At the DFT-PBE level, HfSi3C2Ge2 (P3m1) shows a cell volume per atom of 15.3 Å^3/atom. At the DFT-PBEsol level, HgZnS2 (P3m1) shows a cell volume per atom of 22.2 Å^3/atom. At the DFT-r2SCAN level, TaMo2CrN4 (P3m1) (at 6 GPa) (remark: doubtful) shows a cell volume per atom of 9.6 Å^3/atom. At the DFT-r2SCAN level, Sc2InGa2N5 (Immm) shows a cell volume per atom of 11.0 Å^3/atom. At the DFT-PBE level, NbV (Pm-3m) shows a cell volume per atom of 15.9 Å^3/atom. According to DFT-r2SCAN, In3NAsSb (P3m1) (at 1.5 GPa) has a cell volume per atom of 25.2 Å^3/atom. Experiment gives SrSb2O6 (P-31m) a volume of 14.35 Å³/atom (294 K, diffraction). At the DFT-PBEsol level, PbSb2O6-type strontium metaantimonate (P-31m) shows a cell volume per atom of 14.6 Å^3/atom. According to DFT-PBEsol, HfZrCr4N6 (P3m1) has a cell volume per atom of 9.5 Å^3/atom. According to GFN1-xTB (tight binding), Sn5Si3 (P3m1) has a cell volume per atom of 29.2 Å^3/atom. At the PET-OMAD-S+D3(BJ) (machine-learned potential) level, Al4Se3S (P3m1) (-0.5% biaxial strain in the (0001) plane) shows a cell volume per atom of 22.4 Å^3/atom. According to optB88-vdW, NbMoN2 (R-3m) has a cell volume per atom of 10.6 Å^3/atom. At the DFT (LDA) level, VNiSi (F-43m) shows a cell volume per atom of 12.9 Å^3/atom. According to MACE-MPA-0 (machine-learned potential), Cu2CdSnO4 (C2/m) has a cell volume per atom of 14.7 Å^3/atom. At the DFT-r2SCAN level, Sr2FeH6 (Fm-3m) shows a cell volume per atom of 11.3 Å^3/atom. At the DFT-PBE level, LaYAl2O6 (I-42m) (+1.5% biaxial strain in the (001) plane) shows a cell volume per atom of 11.0 Å^3/atom. At the PBE+D3(BJ) level, WMoTe4 (Pm) (-3% biaxial strain in the (001) plane) shows a cell volume per atom of 24.1 Å^3/atom. As measured, Ba2YNbO6 (Fm-3m) has a volume of 14.99 Å³/atom (diffraction). According to PET-OMAD-S (machine-learned potential), Ba2YNbO6 (Fm-3m) has a cell volume per atom of 14.9 Å^3/atom. According to DFT-PBEsol, K2ZrMoO6 (P4/mmm) (at 4 GPa) has a cell volume per atom of 12.9 Å^3/atom. According to DFT-PBEsol, PdHgO2 (P21/c) has a cell volume per atom of 14.5 Å^3/atom. According to DFT-PBEsol, Mg3MnO4 (Pm-3m) (+2% biaxial strain in the (001) plane) has a cell volume per atom of 9.9 Å^3/atom. Measurements on unstrained Ag3Sb (Pmm2) find a volume of 18.93 Å³/atom (diffraction). At the DFT-PBE level, dyscrasite (Ag3Sb) (Pmm2) (+2% biaxial strain in the (100) plane) shows a cell volume per atom of 20.5 Å^3/atom. In the lab, Sr3V2O8 (R-3m) shows a volume of 14.10 Å³/atom (diffraction). At the PET-MAD-S 1.6 (machine-learned potential) level, strontium orthovanadate (R-3m) shows a cell volume per atom of 14.0 Å^3/atom. According to MACE-MPA-0 (machine-learned potential), CoNiGe2 (P21) has a cell volume per atom of 12.6 Å^3/atom. According to SCAN, RhAgCd2 (Fm-3m) has a cell volume per atom of 17.1 Å^3/atom. Experiment gives unstrained TiO2 (P42/mnm) a volume of 10.41 Å³/atom (diffraction). According to GFN1-xTB (tight binding), titanium dioxide(B) (+3.6% uniaxial strain along [010]) has a cell volume per atom of 10.7 Å^3/atom. At the EAM (force field) level, PtPd2 (I4/mmm) (-2% uniaxial strain along [100]) shows a cell volume per atom of 14.6 Å^3/atom. According to DFT-PBE, TiMn3O6 (R3) has a cell volume per atom of 10.5 Å^3/atom. According to PET-OMAD-S (machine-learned potential), Sr2HfTiO6 (P4/mmm) (at 9 GPa) has a cell volume per atom of 12.2 Å^3/atom. At the DFT-PBEsol level, CoPt2Ni (Pmmm) (+3% biaxial strain in the (100) plane) shows a cell volume per atom of 13.4 Å^3/atom. In experiments on unstrained S (Fddd), the volume is 25.78 Å³/atom (diffraction). According to PBE+D3, sulfur (P3_121) (+0.75% biaxial strain in the (0001) plane) has a cell volume per atom of 27.4 Å^3/atom. Experiment gives AlAs (F-43m) a volume of 22.67 Å³/atom (diffraction). According to GFN1-xTB (tight binding), zinc-blende aluminum arsenide has a cell volume per atom of 21.7 Å^3/atom. In experiments on NaTaO3 (Pm-3m) at ambient pressure, the volume is 12.15 Å³/atom (diffraction). At the PET-MAD-S 1.6+D3(BJ) (machine-learned potential) level, cubic NaTaO3 (Pm-3m) (at 8 GPa) shows a cell volume per atom of 11.7 Å^3/atom.